First-principles data

r²SCAN+D3(BJ) predicts that orthorhombic Al2Ga2PSb3 (Pmm2) has a volume of 26 Å³/atom. HSE06 predicts that KAuO2 (Cmcm) has a volume of 20 Å³/atom. When KAuO2 (Pmmm) is measured, the volume is 15.75 Å³/atom (diffraction). MACE-MPA-0 (machine-learned potential) predicts that rhombohedral Au2BaMg (R-3m) has a volume of 28 Å³/atom. r2SCAN predicts that triclinic AlBr2Cl4Ti (P-1) has a volume of 23 Å³/atom. HSE06+D3 gives trigonal S5SeSn3 (P31m) a volume of 24 Å³/atom. PBEsol predicts that Ba3P2S8 (P-3m1) has a volume of 25 Å³/atom. PET-OMat-S (machine-learned potential) predicts that orthorhombic Co3FeGe (Cmcm) has a volume of 12 Å³/atom. PBEsol gives monoclinic BGa2Ti2Y2 (C2/m) a volume of 19 Å³/atom. HSE06 gives orthorhombic Cu2MgS2SiTe2 (Pmn21) a volume of 23 Å³/atom. r²SCAN+D3(BJ) predicts that monoclinic PdSe4Sn (P2/m) has a volume of 23 Å³/atom. rev-vdW-DF2 predicts that orthorhombic Al2Ni10S3Se (Amm2) has a volume of 14 Å³/atom. HSE06 gives rhombohedral Al2Mo3W2 (R-3m) a volume of 15 Å³/atom. PET-OMat-S (machine-learned potential) predicts that orthorhombic GeNi3PdRu2Si2 (Amm2) has a volume of 13 Å³/atom. HSE06 predicts that tetragonal CuIn6NiPd4 (I4/mmm) has a volume of 17 Å³/atom. PBEsol predicts that HfNi2Te3 (C2/m) has a volume of 22 Å³/atom. PET-MAD-S 1.6 (machine-learned potential) predicts that Y4AuAl3 (P4/mmm) has a volume of 23 Å³/atom.